Calculated properties

La2Se3 (space group P-3m1) | DFT-LDA | cell volume per atom: 28 Å3/atom
AgHg2InSeS3 (space group Cm) | r2SCAN+SOC | cell volume per atom: 26 Å3/atom
HfNi2P2 (space group P-3m1) | r2SCAN+rVV10 | cell volume per atom: 14 Å3/atom
MnSi2 (space group P4/mmm) | r2SCAN meta-GGA | cell volume per atom: 13 Å3/atom
MgGeN2 (space group P3m1) | PET-OMAD-S (machine-learned potential) | cell volume per atom: 12 Å3/atom
VRh (space group Cmmm), uniaxial strain ε = +1.6% along [001] | GAM | cell volume per atom: 14 Å3/atom; vs expt.: unstrained VRh (P4/mmm): volume 13.58 Å³/atom (diffraction)
HfTiN2Br2 (space group P2/m) | rVV10 | cell volume per atom: 18 Å3/atom
GaO (space group F-43m) | GAM | cell volume per atom: 15 Å3/atom
SrO2 (space group Immm), -1% uniaxial strain along [100] | MACE-MPA-0+D3(BJ) (machine-learned potential) | cell volume per atom: 15 Å3/atom; vs expt.: unstrained SrO2 (I4/mmm): volume 13.76 Å³/atom (diffraction)
SrRuPb2O6 (space group R-3) | r2SCAN meta-GGA | cell volume per atom: 15 Å3/atom
SrIrPdGa2 (space group I-4m2) | DFT-LDA | cell volume per atom: 18 Å3/atom
AgPt (space group P4/nmm) | HSE12 | cell volume per atom: 16 Å3/atom